First-principles data

Compound	Space group	System	experiment	Theory	Remark	Result
monoclinic SnGeTe₂S₂	C2, No. 5	-	-	DFT-r2SCAN	-	volume 32.7 Å³ per atom
hexagonal SnCsSb	P6₃mc, No. 186	-	-	SCAN+rVV10	-	hole mass (harmonic mean over directions) 0.223 m_e
hexagonal Sn₃In	P-6m2, No. 187	-	-	MS1	-	density of states within about 0.2 eV of the Fermi level 0.460 states/eV per atom; mean Fermi velocity 11.23 10⁵ m/s
rhombohedral V₂TaTiO₆	R3, No. 146	substitutional W impurity at the vanadium site (site 1 of 2), 1 out of 8	-	r2SCAN+rVV10	doubtful: the average over energy may be far from the value at the Fermi level itself, and can even change the other way	density of states within about 0.4 eV of the Fermi level 0.279 states/eV per atom
rhombohedral TaFeNi₂O₆	R3, No. 146	substitutional P impurity at the O site (site 1 of 2), 1 out of 24	-	DFT-HSE06	-	calculated gap between filled and empty levels 1.513 eV; net spin moment of the cell 19 μB; largest spin moment on one atom 4.111 μB
SrSb2	P21/m	La substituting for Sr, 1 in 8	-	DFT-PBEsol	-	density of states within about 0.4 eV of the Fermi level 0.344 states/eV per atom
monoclinic Ru₂Ag₃LiO₆	C2/m, No. 12	(010)-oriented surface, d_slab = 13.3 Å	-	BEEF-vdW	doubtful: the cells may be in different spin or electronic states, so their differences needn't come from the stated change	net moment 0.19 μB per atom
trigonal Pt₂S₂SeTe	P3m1, No. 156	neutral H interstitial, 36-atom supercell	-	DFT-r2SCAN	-	density of states within about 0.4 eV of the Fermi level 0.222 states/eV per atom
monoclinic MnKF₄	P2₁/c, No. 14	neutral O interstitial, 24-atom supercell	-	DFT-r2SCAN	-	calculated widest gap near the Fermi level 1.432 eV; calculated gap between filled and empty levels 1.432 eV
trigonal Ni₃Pt₂Co	P-3m1, No. 164	(10-10)-oriented surface, d_slab = 6.8 Å	-	DFT-r2SCAN	-	net moment 0.90 μB per atom
tetragonal Cu₄Zr₆ScY	I4mm, No. 107	-	-	PET-OMat-S (machine-learned potential)	-	volume 20.0 Å³ per atom
trigonal CuSrO₆I	P312, No. 149	-	-	DFT-PBEsol	-	net moment 0.22 μB per atom
Cd5SSe4	I-4	(100) surface, 19.1 Å film	-	vdW-DF2	doubtful: it includes the strain energy of another functional's geometry	surface energy 0.65 J/m²
tetragonal Nb₄N₅	I4/m, No. 87	(110)-oriented surface, d_slab = 4.8 Å	-	DFT-HSE06	-	calculated band gap 0.00 eV
trigonal Al₂MoTi₃	P-3m1, No. 164	-	-	DFT-PBEsol	-	volume 15.6 Å³ per atom
orthorhombic Al₃Zn₄MgCa₂	C222, No. 21	substitutional Ni impurity at the Al site (5-fold site), 1 out of 9	-	PET-OMat-S (machine-learned potential)	-	substitution energy 0.29 eV
orthorhombic Hg₃Mg₂Te₃SSe	C222₁, No. 20	-	-	DFT-r2SCAN	-	hole mass (harmonic mean over directions) 0.182 m_e; energy of mixing from Mg2Hg3S4Se and Mg2Hg3Te4Se in the I-4m2 structure 42.23 meV/atom
tetragonal AuPd₉Mg₂	P4/mmm, No. 123	neutral antisite Mg on the Pd sublattice (site 1 of 4), 24-atom supercell	-	r2SCAN+SOC	-	density of states within about 0.4 eV of the Fermi level 0.721 states/eV per atom
trigonal CuMgAs	P3m1, No. 156	-	CuMgAs (P4/nmm): volume 16.31 Å³/atom (diffraction)	r2SCAN+D3(BJ)-ATM	-	volume 17.4 Å³ per atom
rhombohedral InScSe₂	R3m, No. 160	-	-	HISS+SOC	-	calculated smallest direct gap 2.200 eV
monoclinic NiZr₃Si₃	C2/m, No. 12	substitutional Ge impurity at the Si site (next to 1 Ni, 1 Si and 7 Zr), 8.33% Ge-doped	-	DFT-r2SCAN	-	lattice constant a 9.872 Å; lattice constant b 3.856 Å; lattice constant c 12.97 Å; mean distance from the doped site to its 9 nearest neighbours 2.732 Å; change in volume per atom 0.428 %
tetragonal Al₂Hf₃	P4₂/mnm, No. 136	(100)-oriented surface, d_slab = 7.5 Å	-	r2SCAN+SOC	doubtful: it includes the strain energy of another functional's geometry	surface energy 2.16 J/m²
orthorhombic Sn₂Ir₂Ba	Fddd, No. 70	-	-	DFT-HSE06	doubtful: it includes the strain energy of another functional's geometry	energy of formation -0.47 eV per atom
rhombohedral Al₂In₂BAs₅	R3m, No. 160	(11-20)-oriented surface, d_slab = 8.0 Å	-	r2SCAN+D3(BJ)-ATM	-	ionization potential 5.23 eV